Computed values

## ordered MoAs0.5P0.5 (Pmc2_1, #26)
hybrid DFT (HSE06) results
polycrystalline longitudinal sound velocity: 6.657 km s⁻¹
transverse sound velocity v_t of the polycrystalline aggregate: 3.743 km s⁻¹
θ_D from the mean sound velocity: 502.2 K

## plutonium monotelluride (PuTe) (Fm-3m, #225), Y-on-Pu substitution, substitution level 1/16
HISS results
total magnetization of the cell: 79.71 μ_B
largest single-site spin moment (m_max): 4.968 μ_B

## AuSnSb (P2_13, #198), Ge-on-Sb substitution, substitution level 1/8
DFT (r2SCAN) results
substitutional energy: 0.49 eV

## RbO8 (C2/m, #12), neutral O vacancy defect (3-fold site), 36-atom supercell
optB88-vdW results
remark: doubtful: the average over energy may be far from the value at the Fermi level itself, and can even change the other way
density of states N(E) averaged over approximately E_F ± 0.4 eV: 0.407 states/eV per atom

## ordered Sn0.25Si0.75O2 (P-4m2, #115)
MACE-MPA-0 (machine-learned potential) results
ΔE_f: -2.53 eV atom⁻¹

## MgAu8Al2 (P-1, #2), neutral antisite Mg on the Al sublattice, supercell size: 33 atoms, reference: pure elements
DFT (r2SCAN) results
E_form: -0.03 eV

## ordered W0.5Mo0.5GeSi (110) (P4/mmm, #123), film thickness 4.6 Å
DFT (PBEsol) results
vacuum work function: 4.52 eV

## NbSnS4 (C2/m, #12), two-dimensional (2D) nanosheet, layer count 2
rev-vdW-DF2 results
vacuum work function: 5.91 eV

## CaRu2BSnSi (P4mm, #99)
DFT (PBEsol) results
density of states N(E) averaged over approximately E_F ± 0.4 eV: 0.309 states/eV per atom
formation energy referenced to the P4/mmm phases of CaRu2BSi2 and CaRu2BSn2: -33.66 meV per atom

## tin sesquisulfide (Sn2S3) (P2_1/m, #11), two-dimensional (2D) nanosheet, 1 monolayer
r2SCAN+rVV10 results
ΔE_f: -0.44 eV atom⁻¹

## LiSr2Fe2N3 (C2/c, #15), In-on-Fe substitution, substitution level 1/8
DFT (PBEsol) results
density of states N(E) averaged over approximately E_F ± 0.4 eV: 0.370 states/eV per atom
spin polarisation near the Fermi level: -4.94 %
total magnetization of the cell: 2.919 μ_B
largest single-site spin moment (m_max): 2.195 μ_B

## Ag2Al3 (R-3m, #166), neutral Ag vacancy defect, 35-atom supercell
DFT (r2SCAN) results
density of states N(E) averaged over approximately E_F ± 0.4 eV: 0.299 states/eV per atom

## PdAu2Zn2 (R-3m, #166), neutral antisite Au on the Zn sublattice, supercell size: 35 atoms, reference: pure elements
hybrid DFT (HSE06) results
remark: doubtful: it includes the strain energy of another functional's geometry
E_form: 0.93 eV

## Ni2CuAl (R-3m, #166), Si-on-Al substitution, 25% Si doping
DFT (PBEsol) results
cell parameter a: 2.584 Å
lattice parameter c: 47.48 Å
mean distance between the dopant and its 12 nearest neighbours: 2.497 Å
volumetric strain based on volume per atom: -0.908 %

## ordered Ga0.2Al0.8As0.4Sb0.6 (I-4m2, #119)
hybrid DFT (HSE06) results
average volume per atom: 26.7 Å³ per atom

## Ta2MoMn (P4/mmm, #123), Nb-on-Ta substitution, substitution level 1/16
r2SCAN+SOC results
substitutional energy: 0.23 eV

## Ba5S4Te (Immm)
DFT (PBEsol) results
average volume per atom: 34.0 Å³ per atom

## Mn2Sn3O8 (C2/m, #12)
DFT (r2SCAN) results
net magnetic moment μ: 0.77 μB per atom

## PdNiCu2 (11-20) (R-3m, #166), film thickness 7.8 Å
v2-sregTM results
calculated E_gap: 0.00 eV

## NiAsO2 (P1, #1), neutral O vacancy defect (site 2 of 4), 32-atom supercell
DFT (PBEsol) results
remark: not the ground state; doubtful: the moment doesn't fit the electron count, so bands are partly filled on this k-mesh
density of states N(E) averaged over approximately E_F ± 0.4 eV: 0.365 states/eV per atom
spin polarisation near the Fermi level: -11.35 %
total magnetization of the cell: 2.603 μ_B
largest single-site spin moment (m_max): 1.194 μ_B

## Nb2CoIrPb2 (P-4m2)
hybrid DFT (HSE06) results
m_h* (harmonic average over directions): 0.431 m_e
Hill shear modulus: 65.10 GPa
Young's modulus (Voigt–Reuss–Hill average): 173.2 GPa
formation energy referenced to the F-43m phases of NbIrPb and NbCoPb: 15.71 meV per atom
polycrystalline Poisson's ratio ν (Hill average): 0.330
polycrystalline longitudinal sound velocity: 4.573 km s⁻¹

## Pd2Au7CuSn6 (Pm, #6), Ag-on-Au substitution (site 5 of 7), 7.14% Ag doping
DFT (r2SCAN) results
remark: doubtful: the cells may differ in a second way, such as a distortion that only some of them made, so their differences needn't come from the stated change
density of states N(E) averaged over approximately E_F ± 0.4 eV: 0.327 states/eV per atom

## bcc chromium, substitutional Sb atom, substitution level 1/32
DFT (r2SCAN) results
density of states N(E) averaged over approximately E_F ± 0.4 eV: 0.650 states/eV per atom

## β-cuprous aluminum tetrachloride
r2SCANh results
calculated maximum bandgap in the neighbourhood of the Fermi energy: 4.124 eV
calculated energy gap between occupied and unoccupied states: 4.124 eV
experiment: CuAlCl4 (P-42c): optical gap 4.39 eV (powder, diffuse reflectance)

## 2H-tin disulfide, two-dimensional (2D) nanosheet, layer count 5
r2SCAN+D3(BJ) results
electron affinity (EA): 5.16 eV
experiment: SnS2 (P-3m1): electron affinity 4.16 eV (single crystal, 300 K, slight surface contamination, possible band bending, XPS and IPES)

## Nb2WSi2 (P4/mbm, #127)
rev-vdW-DF2 results
calculated E_gap: 0.00 eV

## Sc3Cu (Pnma), (010) surface, 8.7 Å film
vdW-DF-cx results
vacuum work function: 2.42 eV

## La2FeCoO6 (R-3), (11-20) surface, 8.2 Å film
HSE12 results
largest single-site spin moment (m_max): 4.120 μ_B

## Nb2Ni7 (001) (C2/m, #12), film thickness 17.6 Å
hybrid DFT (HSE06) results
vacuum work function: 4.94 eV

## ordered In0.5Al0.5P0.5As0.5 (100) (Pmm2, #25), film thickness 10.2 Å
hybrid DFT (HSE06) results
surface formation energy: 0.73 J/m^2

## IrNi2Sb6 (P-31m), (10-11) surface, 11.3 Å film
r2SCAN+rVV10 results
density of states N(E) averaged over approximately E_F ± 0.2 eV: 0.415 states/eV per atom

## scandium monoselenide (ScSe) (P6_3/mmc, #194)
DFT (PBEsol) results
cell parameter a: 3.725 Å
lattice parameter c: 6.604 Å
mass per unit volume: 5.187 g/cc
nearest-neighbor distance averaged over all atoms: 2.711 Å
minimum interatomic distance: 2.711 Å